A15 Cr3Ga | revTPSS | formation energy per atom: -0.07 eV/atom [experimental value: formation enthalpy = -47.2 kJ/mol (powder, 298 K, direct synthesis calorimetry)]
SrCd2Sb2 (P-3m1) | HSE06 | formation energy per atom: -0.62 eV/atom
ZrGeTe4 (Cmc21) | LAK | formation energy per atom: -0.52 eV/atom
dysprosium vanadate (I41/amd) | PBE0 | formation energy per atom: -3.19 eV/atom
ZrIrSn (P-62c) | r2SCANh | formation energy per atom: -0.91 eV/atom
Ba4Ag3Ge20 (Pm-3n) | optB86b-vdW | formation energy per atom: -0.30 eV/atom
CaMg2 (P63/mmc) | PET-MAD (a learned potential that was trained on r2SCAN), at its own relaxed structure and not DFT's | formation energy per atom: -0.14 eV/atom [experimental value: formation enthalpy = -40.18 kJ/mol (calorimetry)]
tetragonal platinum(II) sulfide | HSE06+D3 | formation energy per atom: -0.57 eV/atom [experimental value: formation enthalpy = -82.43 kJ/mol (cooperite, 298.15 K)]
wolframite-type magnesium molybdate (P2/c) | BLYP | formation energy per atom: -2.44 eV/atom [experimental value: MgMoO4 (C2/m): formation enthalpy = -329.9 kcal/mol (298 K)]
orthorhombic zinc silicon nitride | BEEF-vdW | formation energy per atom: -0.73 eV/atom
hexagonal magnesium diboride | SCAN | formation energy per atom: -0.17 eV/atom [experimental value: formation enthalpy = -13.3 kcal/mol (298 K)]
half-Heusler hafnium nickel tin | BEEF-vdW | formation energy per atom: -0.56 eV/atom